PBE gives zinc-blende ZnO an atomic volume of 12.3 Å^3/atom. Measurements on ZnO (P63mc) find a volume of 11.90 Å³/atom (293 K, diffraction).